Calculated properties

TlIBr₂ [R3̄m] by r2SCAN+rVV10 => V/N 44.4 Å^3/atom
Hg3Ni3PdO8 [C2/m] by r2SCAN+U => V/N 12.8 Å^3/atom
NbPd8Zn2 [C2/m] by r²SCAN => V/N 14.8 Å^3/atom
Cs₃Ce₃MnS₈ [R3̄m] by r2SCAN+rVV10 => V/N 30.7 Å^3/atom
Y₂Sc₄Se₉ [P3̄c1] by r2SCAN+rVV10 => V/N 25.5 Å^3/atom
Mn₃ZnGa₂ [P4/mmm] by r²SCAN => V/N 14.1 Å^3/atom
SrCdMn₂Cl₈ [P2/m] by r2SCAN+U+rVV10 => V/N 24.9 Å^3/atom
HgInSBr [P3m1] by r2SCAN+rVV10 => V/N 28.1 Å^3/atom
Sc₂O₂S [Fddd] by r²SCAN => V/N 13.9 Å^3/atom; vs observed: Sc2O2S (P63/mmc): volume = 13.43 Å³/atom (diffraction)
MnFeZn₂ [P4mm] by r²SCAN => V/N 13.5 Å^3/atom
Ba₂ZnInN [P2₁/m] by r2SCAN+rVV10 => V/N 29.0 Å^3/atom
Cs₂PdBr₄ [P4/mmm] by r2SCAN+rVV10 => V/N 40.7 Å^3/atom
LaRhS₃ [Pnma] by r²SCAN => V/N 19.6 Å^3/atom
Cs₂KPuBr₆ [Fm3̄m] by r2SCAN+rVV10 => V/N 40.9 Å^3/atom
Ca₂Pd₄GaSb₃ [P4̄m2] by r²SCAN => V/N 21.4 Å^3/atom
NbPt9In2 [P4/mmm] by r²SCAN => V/N 16.0 Å^3/atom
CuWO₄ [P1̄] by r2SCAN+U => V/N 14.3 Å^3/atom
CaCrGe₂O₆ [P2₁/c] by r2SCAN+U => V/N 12.1 Å^3/atom
Tm₂O₂Se [P3̄m1] by r²SCAN => V/N 16.3 Å^3/atom
LaCu₂In₄ [Pnma] by r²SCAN => V/N 21.6 Å^3/atom
Y₂(CN₂)NCl [Cmmm] by r²SCAN => V/N 15.7 Å^3/atom
PbNpOsO₆ [P3̄1c] by r2SCAN+U => V/N 15.3 Å^3/atom
FrMn₂F₆ [Fd3̄m] by r2SCAN+U => V/N 16.7 Å^3/atom
K₃Mg₂USe₆ [C2/m] by r2SCAN+rVV10 => V/N 26.7 Å^3/atom
Ca₈Mn₅Ti₃O₂₃ [Pmm2] by r2SCAN+U => V/N 11.3 Å^3/atom
Nb₂GeSiSb₂ [P4̄m2] by r²SCAN => V/N 18.7 Å^3/atom
Fe₅C₂ [C2/c] by r²SCAN => V/N 9.4 Å^3/atom
LaZnGeF [P4/nmm] by r²SCAN => V/N 18.4 Å^3/atom
KTaI₆ [F4̄3m] by r2SCAN+rVV10 => V/N 44.6 Å^3/atom
Ca₄Ag₃In [Pmm2] by r²SCAN => V/N 27.7 Å^3/atom
Ba₂Cu₂CoAmO₇ [Pmmm] by r2SCAN+U => V/N 13.6 Å^3/atom
CsTaBr6 [F-43m] by r2SCAN+rVV10 => V/N 37.0 Å^3/atom